Cd4Te3Se (Pmn21), (010) surface; r²SCAN+rVV10; surface energy: 0.35 J/m2
Y6Ni2Rh (Immm), (011) surface, no spin; r²SCAN; surface energy: 1.10 J/m2
monoclinic CeCrN₂ (#14); r²SCAN; bulk modulus B: 188 GPa
tetragonal Mg₂Tc (#129); r²SCAN; bulk modulus B: 72 GPa
orthorhombic ScB₃O₆ (#72); diffusion Monte Carlo on cohesion (with LDA's fixed nodes); cohesive energy E_coh from diffusion quantum Monte Carlo: 6.75 eV per atom
trigonal Mg₂ZnO₃ (#164); r²SCAN; formation energy: -2.49 eV per atom
hexagonal MnCuGa (#194); r²SCAN; maximum local moment m_max: 3.85 μB; magnetisation μ_0M: 0.00 T; magnitude of the spin polarisation P at the Fermi energy: 0.00 %; ferromagnetic stabilization energy relative to the lowest competing magnetic order: -34 meV per magnetic atom
tetragonal NaZn₂GaSe₄ (#82); r²SCAN+rVV10; computed band gap E_g: 1.57 eV
orthorhombic Ti₃W₂MoB₄ (#38); r²SCAN; bulk modulus B: 267 GPa
tetragonal LiAlGeS₄ (#82); derived from r²SCAN and from AFQMC on cohesion (with the RPA's size correction); E_coh/V (AFQMC): 0.1903 eV/Å³
monoclinic NaSbI₄ (#12); r²SCAN+rVV10; bulk modulus B: 13 GPa
hexagonal CoZn₃ (#194); r²SCAN with spin-orbit coupling in second variation; r2SCAN m_orb at the site with the largest local moment: 0.077 μB
trigonal BiGeTe₃ (#162); optB86b-vdW; atomic volume: 33.7 Å^3/atom
orthorhombic Co₂RhS₄ (#74); r²SCAN; net magnetic moment μ: 0.00 μ_B/atom
NaNi4H8 (I-4m2); r²SCAN; ρ: 4.15 g/cm3; energy above the convex hull of competing phases: 120 meV/atom; cohesive energy per atom: 2.93 eV per atom; electronic density of states at the Fermi level N(E_F): 0.20 per eV per atom
orthorhombic Ti₂Pd₃ (0 1 0) (#63); r²SCAN; surface energy: 1.68 J/m2
MnO2 (I4/m); spin-polarised G0W0@HSE06; onset of empty d states above E_C in HSE06-based G0W0: 0.00 eV
Sb4Te3Se3 (Cm); r²SCAN; computed direct gap E_g^dir: 0.35 eV; bandgap calculated with spin–orbit coupling (SOC): 0.14 eV [experiment: Sb2Se1.5Te1.5 (alloy): optical gap 0.09 eV (optical properties)]
orthorhombic V₂RuPt (#65); PBEsol+DMFT at 600 K with a fixed double counting; magnetic-ion share of the DMFT DOS at the gap edge where that share is smaller (0 if gapless or if a wide band sets the gap): 0.00 %
ZrAuIn (F-43m), temperature: 300, doping: 20; scattering in proportion to the density of states in r²SCAN with spin-orbit coupling; thermopower at 300 K for electron doping of 10²⁰ cm⁻³ in the DOS scattering model: -94 μV K⁻¹; thermopower at p = 10²⁰ cm⁻³ and T = 300 K with a scattering rate proportional to the density of states: 181 μV K⁻¹
tetragonal In₂Te (#129); HSE06; computed band gap E_g: 0.00 eV
monoclinic CuCdAlTe₃ (#8); the RPA on the volume (on r²SCAN's orbitals); V_RPA: 29.63 Å^3/atom
cubic BaSrO₂ (#227); r²SCAN; computed direct gap E_g^dir: 2.78 eV
CrTeCl (P3m1); HSE06; computed band gap E_g: 0.82 eV
orthorhombic CaYAlO₄ (#39); r²SCAN; atomic volume: 11.2 Å^3/atom
trigonal GdMg₅Sb₄ (#164); r²SCAN; formation energy: -0.63 eV per atom
tetragonal LaPtGe (#109); r²SCAN; modulus of elasticity in shear: 33 GPa; elastic modulus: 90 GPa
orthorhombic Hg₂ZnTeS₂ (0 1 0) (#36); r²SCAN+rVV10; surface energy: 0.33 J/m2
cubic Rh₂As (1 0 0) (#225); r²SCAN; WF: 4.80 eV
tetragonal LiSr₂GaAs₂F₂ (#115); r²SCAN; ρ: 4.76 g/cm3; energy above the convex hull of competing phases: -33 meV/atom; cohesive energy per atom: 4.15 eV per atom
tetragonal In₂GeS (#122); G0W0@HSE06 with spin-orbit coupling; E_inv (G0W0, negative for inverted bands): 0.81 eV; G0W0 class margin: 0.81 eV
CsNaSe (P4/nmm); r²SCAN+rVV10; atomic volume: 32.8 Å^3/atom [experiment: volume 33.56 Å³/atom (diffraction)]